Calculated properties

Compound  Symmetry  System  experiment  Method  Remark  Result
Cu₂HgGeSe₂Te₂  No. 42  +1.6% equibiaxial strain in (010)  -  PBEsol  -  DOS within ~0.2 eV of EF 0.121 states/eV per atom; E(ε) − E(0) 4.039 meV/atom; average in-plane stress (σxx + σyy)/2 (tensile > 0) 1.556 GPa
stishovite (silicon(IV) oxide)  No. 136  -  optical gap = 8.75 eV (single crystal, 290 K, optical absorption threshold)  TM  -  calculated energy band gap 5.6 eV
YAl3N4  Pmm2  -  -  r2SCAN  -  heat of formation -1.5 eV/atom
Na₂PbGeTeSe₃  No. 8  -  -  PBEsol  doubtful  static dielectric constant κ 30
InAlPSb  No. 160  -1.2% equibiaxial strain in (0001)  -  PBEsol  -  volume per atom 27 Å^3/atom
Mg₄Hg₃S₆Se  No. 160  pressurized to 1 GPa  -  PBEsol  without LO-TO splitting  highest Γ-point phonon frequency 388 cm^-1
Cu₂In  No. 63  +1.5% equibiaxial strain in (001)  -  HISS  -  calculated energy band gap 0.0 eV
arsenious sulfide  No. 62  in the Sb₂S₃ lattice  -  PET-OMat-S+D3(BJ) (machine-learned potential)  -  softest optical mode frequency at q = 0 (negative if unstable) -72.44 cm^-1